Computed values

[r2SCAN+rVV10] SrCaZrPbO6 [R3], under uniaxial strain of -0.8% in the [1-100] direction: cell volume per atom = 13.9 Å3/atom
[HSE] BaAl2Po4 [I422]: cell volume per atom = 38.3 Å3/atom
[AM05] TaVSi2Sb2 [P4mm]: cell volume per atom = 16.8 Å3/atom
[SCAN+rVV10] fluorite-type SnO2: cell volume per atom = 10.8 Å3/atom [experiment: SnO2 (P42/mnm): volume = 11.91 Å³/atom (diffraction)]
[GGA-PBEsol] Mo2O3 [R-3c], under uniaxial strain of +1% in the [11-20] direction: cell volume per atom = 10.3 Å3/atom
[r²SCAN] GeCu2O4 [C2/c], under uniaxial strain of +1.2% in the [100] direction: cell volume per atom = 10.8 Å3/atom
[r²SCAN] ordered Sn0.25Ge0.125Si0.625 [P3m1]: cell volume per atom = 23.9 Å3/atom
[GGA-PBEsol] CrNi5 [Cmmm]: cell volume per atom = 10.5 Å3/atom
[r2SCAN+D3(BJ)] 3R-MoSe2, under uniaxial strain of -2% in the [11-20] direction: cell volume per atom = 20.2 Å3/atom
[optB88-vdW] NbP2 [C2/m], under uniaxial strain of +2.4% in the [010] direction: cell volume per atom = 16.6 Å3/atom
[rVV10] Sn3Se4Te2 [C2/m]: cell volume per atom = 29.5 Å3/atom
[r²SCAN] ordered Ge0.5Si0.5S2 [I-4]: cell volume per atom = 23.3 Å3/atom
[HSE] ordered In0.5Al0.5P0.5Sb0.5 [P21/m]: cell volume per atom = 22.7 Å3/atom
[PET-MAD-S 1.6+D3(BJ) (machine-learned potential)] ordered Hg0.5Zn0.5SiP2 [I-4]: cell volume per atom = 19.7 Å3/atom
[r²SCAN] AgGa2Al5 [Fmmm]: cell volume per atom = 16.4 Å3/atom
[AM05] ordered W0.5Mo0.5Si1.75Ge0.25 [I4mm]: cell volume per atom = 13.4 Å3/atom
[GGA-PBEsol] CaNi4O8 [R-3m], -1% uniaxial strain along [0001]: cell volume per atom = 11.6 Å3/atom
[SevenNet-l3i5 (machine-learned potential)] Ru2RhAl3 [Cmmm]: cell volume per atom = 13.5 Å3/atom
[MS0] Y2IrAgC [P4/mmm]: cell volume per atom = 19.3 Å3/atom
[r2SCAN+D3(BJ)-ATM] Ca8N4Se [F-43m]: cell volume per atom = 22.7 Å3/atom
[GGA-PBEsol] InPO4 [I-4]: cell volume per atom = 17.2 Å3/atom [experiment: InPO4 (Cmcm): volume = 11.75 Å³/atom (diffraction)]
[HSE] SrRuTeO6 [P312], under uniaxial strain of -0.8% in the [0001] direction: cell volume per atom = 14.0 Å3/atom
[MACE-MPA-0 (machine-learned potential)] ordered Sr0.5Ca0.5RuSi0.25Ge0.75 [I4mm]: cell volume per atom = 22.2 Å3/atom
[GGA-PBEsol] CdPbGe2P4 [I-4]: cell volume per atom = 23.1 Å3/atom